Crystal; Space group; System; lab value; Functional; Theoretical smallest direct gap [eV]
beta-Si3N4; -; (0001)-plane biaxial strain: -2.4%; unstrained Si3N4 (cubic spinel, Fd-3m): band gap = 4.8 eV (powder, soft X-ray absorption and emission spectroscopy); PBEsol; 4.071
rhombohedral CsKH6SnO6; R3, #146; (0001)-plane biaxial strain: +3%, cell clamped out of plane; -; HSE06@PBE; 5.410